Simulation summary

At the HSE06 level, the (110) surface of WIr3Co2 (space group C2/m) (10.1 Å film) shows a magnetic moment of 0.82 Bohr magnetons per atom.
At the r2SCAN level, HfFeGe (space group I4/mmm, #139) shows a magnetic moment of 0.69 Bohr magnetons per atom.
At the PBEsol+SOC level, NdAlSi2 (space group P-3m1, #164) shows a magnetic moment of 0.84 Bohr magnetons per atom.
At the r2SCAN level, a (110)-oriented surface of Mn2FeGe (space group F-43m, #216) (thickness t = 4.0 Å) shows a magnetic moment of 2.70 Bohr magnetons per atom.
At the LDA level, Fe4Co3 (space group R-3m, #166) shows a magnetic moment of 2.22 Bohr magnetons per atom.
At the HISS level, a (0001)-oriented surface of NiGeO3 (space group R-3, #148) (thickness t = 9.1 Å) shows a magnetic moment of 0.40 Bohr magnetons per atom.
According to HSE06, the (100) surface of SrFeCoSi2 (space group I-4m2) (5.9 Å film) has a magnetic moment of 0.73 Bohr magnetons per atom.
At the LDA level, a (11-20)-oriented surface of Mn4GaC2As (space group P-6m2, #187) (thickness t = 7.3 Å) shows a magnetic moment of 0.89 Bohr magnetons per atom.
According to optB88-vdW, the (100) surface of SrCo2Ga2 (space group P4/nmm) (4.2 Å film) has a magnetic moment of 0.23 Bohr magnetons per atom.
According to r²SCAN+rVV10, a (110)-oriented surface of IrCo2Ni2Al5 (space group P4mm, #99) (thickness t = 6.1 Å) has a magnetic moment of 0.15 Bohr magnetons per atom.
According to optB88-vdW, Ni3Cu2 (space group R-3m, #166) has a magnetic moment of 0.29 Bohr magnetons per atom.
At the optPBE-vdW level, a (001)-oriented surface of LaFeAl4 (space group Pmma, #51) (thickness t = 6.9 Å) shows a magnetic moment of 0.28 Bohr magnetons per atom.
At the PBEsol level, SmPdZn (space group P-62m, #189) shows a magnetic moment of 1.98 Bohr magnetons per atom.
According to sX-LDA, Cs4RhO4 (space group I4/m, #87) (remark: not the ground state) has a magnetic moment of 0.33 Bohr magnetons per atom.
According to rev-vdW-DF2, Co3Cu3Ni2 (space group P2/m, #10) has a magnetic moment of 0.71 Bohr magnetons per atom.
At the HSEsol level, a sheet of Mg2CoBr6 (space group P-31m) (1 layer) shows a magnetic moment of 0.33 Bohr magnetons per atom.
According to PBEsol, MnCu2In (space group Fm-3m) has a magnetic moment of 0.91 Bohr magnetons per atom. Measurements on it find a saturation moment per atom of 1 μB (moment per Mn).
At the BEEF-vdW level, a (101)-oriented surface of Mn2FeB2 (space group P4/mbm, #127) (thickness t = 9.0 Å) shows a magnetic moment of 1.06 Bohr magnetons per atom.
According to r2SCAN, a (100)-oriented surface of PdNi4 (space group C2/m, #12) (thickness t = 3.6 Å) has a magnetic moment of 0.79 Bohr magnetons per atom.
According to HSE06, the (001) surface of Fe3N2 (space group Pnma) (5.5 Å film) (remark: doubtful: the cells may be in different spin or electronic states, so their differences needn't come from the stated change) has a magnetic moment of 2.13 Bohr magnetons per atom.
According to r2SCAN, Ca2VO4 (space group Pbam, #55) has a magnetic moment of 0.14 Bohr magnetons per atom.
At the PBEsol level, a (110)-oriented surface of Mn2RuSn (space group F-43m, #216) (thickness t = 4.3 Å) shows a magnetic moment of 1.98 Bohr magnetons per atom.
At the r2SCAN level, MoFe2Pt3 (space group P4/mmm, #123) shows a magnetic moment of 1.19 Bohr magnetons per atom.
At the r2SCAN level, a (110)-oriented surface of NiBiO4 (space group I4_1md, #109) (thickness t = 9.5 Å) shows a magnetic moment of 0.17 Bohr magnetons per atom.